Calculated properties

HSE12 gives Ge5SSe3Te in R3m a calculated band gap of 0.65 eV.
vdW-DF gives InGaSSe2 in Cc ((010) plane strained biaxially by -1%) a calculated band gap of 0.79 eV.
HSE06 predicts that BaBi2S4 in R-3m (fixed SrBi2S4 cell) has a calculated band gap of 1.57 eV.
BEEF-vdW predicts that BaPdBi2O6 in R3 has a calculated band gap of 0.73 eV.
RS-DDH predicts that BaSnO3 in Cmcm has a calculated band gap of 4.31 eV. Measurements on BaSnO3 (cubic perovskite, Pm-3m) find a band gap of 2.95 eV (single crystal, optical transmission).
r²SCAN predicts that Ga3GeCN3 in Pm (under 4.5 GPa) has a calculated band gap of 2.61 eV.
r²SCAN+D3(BJ)-ATM predicts that AuAlF6 in R-3 (fixed CuAlF6 cell) (remark: doubtful: a missing or small moment may come from starting with too little spin, or none) has a calculated band gap of 0.00 eV.
LDA gives Ca3AlGa2Si2TaO14 in C2 a calculated band gap of 4.20 eV.
LDA (VWN) predicts that Al4N3P in P-43m (under 8 GPa) has a calculated band gap of 0.00 eV.
HSE06 predicts that rhombohedral BaTiO3 ((11-20) plane strained biaxially by +1.6%) has a calculated band gap of 4.10 eV. In the lab, unstrained BaTiO3 (tetragonal, P4mm) shows a band gap of 3.3 eV.
HSE06 predicts that K2FeGeTe4 in I-42m (+1% strain along [001], no Poisson relaxation) has a calculated band gap of 1.04 eV.
r²SCAN+SOC gives YAgSSe in R-3m a calculated band gap of 1.93 eV.
HSE06 gives YAlPAs in Cc a calculated band gap of 0.34 eV.
B3LYP predicts that BaBrI in P4/nmm has a calculated band gap of 4.93 eV. Experimentally, BaBrI (Pnma) has an optical gap of 5.35 eV (exciton peak in VUV luminescence excitation spectrum).
LMBJ predicts that SrAl4S7 in C2/c (+1% uniaxial strain along [010]) has a calculated band gap of 3.95 eV.
LDA predicts that ZnTlAlSeTe3 in P1 (remark: doubtful: the gap is so narrow that the bands may be crossed or inverted) has a calculated band gap of 0.13 eV.
HISS predicts that BaCuSnGe2 in I4mm has a calculated band gap of 0.00 eV.
HSE06 gives Cd2Hg2ZnTe5 in Imm2 a calculated band gap of 0.85 eV.
LDA gives SbAsS2F2 in Pmn21 a calculated band gap of 1.14 eV.
BEEF-vdW gives CaAg2Se4 in I41/a (remark: doubtful: it relaxed to a cell whose proportions differ from the given one's by over 8%) a calculated band gap of 0.00 eV.
DSH predicts that CaAl2O4 in P21/m ((001) plane strained biaxially by +1.6%) has a calculated band gap of 8.71 eV.
HSE06 gives MgAg2GeS4 in I-4 (fixed MgAg2SnS4 cell) a calculated band gap of 2.32 eV.
HSE12 predicts that FeCo in Amm2 (remark: doubtful: it relaxed to a cell whose proportions differ from the given one's by over 8%) has a calculated band gap of 0.00 eV. Experiment gives FeCo (phase not stated) a band gap of 0 eV (metallic, no gap).
LDA predicts that PdGaSn in F-43m has a calculated band gap of 0.00 eV.
HSE06 gives Nb5Ge in P2/m a calculated band gap of 0.00 eV.
SOGGA gives KRbLaYTe4 in P2/m (ε_biax = +1.6% in the (001) plane, all other strains zero) a calculated band gap of 1.38 eV.
HISS gives Li3Co4Ni2Ge3 in Imm2 a calculated band gap of 0.00 eV.
HSE06 gives Be2CdZn2S5 in R3m ((11-20) plane strained biaxially by +2%) a calculated band gap of 2.95 eV.
PBEsol+DMFT predicts that TiS2 in R3m has a calculated band gap of 0.00 eV. In the lab, TiS2 (C6, P-3m1) shows an optical gap of 0.7 eV (298 K, Ti1+xS2, x near 0).
HSE06 predicts that YNbO4 in F-43m has a calculated band gap of 6.14 eV. In the lab, YNbO4 (C2/c) shows an optical gap of 4.4 eV (at an unstated temperature, from Tauc plots of transmittance, on a single crystal).
LDA predicts that InB3P3As in P3m1 has a calculated band gap of 0.00 eV.
HSE06 gives ZnTiN2 in I-42d ((001) plane strained biaxially by +4.5%) a calculated band gap of 2.93 eV.